DFT results

* La4HfN5 (I4): r2SCAN volume 17.1 A^3/atom
* antiperovskite Sr3SbN (Pm-3m), interstitial Ag: the study of a defect (r2SCAN, against HSE06's band edges) ΔHf of the defect at EF = E_VBM + Eg/2 in its most favorable growth limit 1.88 eV, Ag_i formation energy (EF at midgap, elemental Ag reference) 1.86 eV
* La5Sb4Br (Immm), (001) surface: r2SCAN+rVV10 electron work function 1.86 eV
* rhombohedral Bi2Te3 (R-3m), (0001) surface: r2SCAN+D4 IP 5.65 eV [expt.: Bi2Te3 (R-3m): ionisation energy = 5.3 eV (photoemission threshold)]
* Ba₈IrO₂ (22-1) (C2/m): r2SCAN+rVV10 electron work function 2.34 eV
* Nb (columbium) (Im-3m), (110) slab: the study of adsorption in HSE06+D4 (starting from r2SCAN's structures) H adsorption energy (HSE06+D4) -1.15 eV, N adsorption energy (HSE06+D4) -2.65 eV, ΔE_H* − ΔE_N* at the HSE06-D4 level 1.50 eV
* NZnZr₃ (130) (Cmcm): r2SCAN+rVV10 γ_surf 2.03 J/m²
* CaLa5S8 (I-4): r2SCAN K0 72 GPa
* CaLa2S4 (I-42d): HSE06 calculated band gap 3.06 eV [expt.: CaLa2S4 (Th3P4 type, I-43d): band gap = 2.7 eV (powder)]
* Co3C (Pnma), (031) surface: RPBE DFT-RPBE adsorption energy E_ads of O -0.101 eV
* Ga₃GeLa₄ (001) (Pmm2): r2SCAN (remark: on the first side of (001), C next to La, H to Ga and La) kinetic barrier to dissociation of surface-bound CH₄ with the r2SCAN meta-GGA 0.91 eV, r2SCAN CH₄(g) dissociative chemisorption barrier 0.766 eV, r2SCAN energy of CH₄ fragments coadsorbed on neighboring sites 0.27 eV, transition-state energy ETS for dissociative adsorption of CH₄ (r²SCAN) 0.77 eV
* GeNZr₃ (130) (Cmcm): r2SCAN Ead (intact H₂O, r2SCAN) -0.92 eV
* Ca₆O₈Zr (Fm-3m): r2SCAN0 calculated Eg (direct) 6.91 eV, volumetric mass density 3.55 g/cm³, energy above the lowest-energy combination of other phases 16 meV atom⁻¹
* ErNaO₆Ti₂ (Pmn2₁): HSE06 (remark: 4f levels left out) calculated Eg (direct) 4.16 eV
* ZnAl2Se4 (I-4): HSE06 with spin-orbit coupling where it matters, at 300 K HSE06 hole DOS mass 1.89 m₀
* Te₄Ti₃ (C2/m): r2SCAN+rVV10 Wulff shape elongation 1.03, flatness of the Wulff polyhedron 1.7, proportion of the equilibrium particle surface occupied by the dominant facet type 45 %, area-averaged γ of the equilibrium crystal shape (ECS) 0.562 J/m², ΔEf (5 nm particle) -0.751 eV atom⁻¹
* Ga4GeSb2Te (I-42m), (211) surface: r2SCAN γ_surf 0.65 J/m²
* Ga₂VZn (P4/mmm), no spin: r2SCAN+rVV10 volumetric mass density 7.65 g/cm³, cohesive energy 3.30 eV atom⁻¹, DOS at the Fermi level 0.595 per eV per atom
* Sc₅SiTe₅ (C2/m): r2SCAN+rVV10 volumetric mass density 5.13 g/cm³, energy above the lowest-energy combination of other phases 34 meV atom⁻¹, cohesive energy 4.78 eV atom⁻¹, DOS at the Fermi level 0.27 per eV per atom
* CaAu (Cmcm), (111) surface: r2SCAN+rVV10 electron work function 3.14 eV
* Ca₅Sb₂Te₂ (Cmce): derived from HSE06, and from the study of doping limits (r2SCAN+rVV10, against HSE06's band edges) separation of the n-type and p-type Fermi-level pinning energies 1.01 eV
* beta-tricalcium dinitride: r2SCAN+rVV10 volume 17.9 A^3/atom
* Ta11Pt4 (P42/mnm): r2SCAN volume 17.2 A^3/atom
* Sc21N11 (R3), no spin: r2SCAN heat of formation -1.43 eV atom⁻¹
* tetradymite-type Bi2Te2Se (R-3m): HSE06 calculated Eg (direct) 0.72 eV, calculated band gap including spin-orbit coupling 0.24 eV [expt.: band gap = 0.3 eV (kawazulite, rhombohedral tetradymite-type, single crystal, 295 K, infrared reflectance with Kramers-Kronig analysis)]
* As₂₄N₈RuSn₁₅Zn₁₆ (010) (P1): r2SCAN γ_surf 0.72 J/m²
* NbPt₃Ta₂ (Pmma): r2SCAN elastic shear modulus 125 GPa, Young's modulus (Y) 323 GPa
* Nb2Co3Ge (P63/mmc), (10-11) surface, no spin: PBEsol electron work function 4.08 eV
* Co₂Ge₂Nd (001) (I4/mmm): RPBE DFT-RPBE adsorption energy E_ads of O -0.98 eV, adsorption energy of CO calculated with the RPBE functional -0.97 eV, E_ads(O) − E_ads(CO) (RPBE) 0.00 eV
* GdCu4In (F-43m), (100) surface: RPBE DFT-RPBE adsorption energy E_ads of H -0.51 eV, adsorption energy of CH₃ calculated with the RPBE functional 0.49 eV, E_ads(H) − E_ads(CH₃) (RPBE) -1.00 eV
* LaNi₂Si (10-14) (R-3m), no spin: r2SCAN electron work function 3.25 eV
* La5As4Se (Immm): r2SCAN+rVV10 net magnetic moment μ 0.00 Bohr magnetons per atom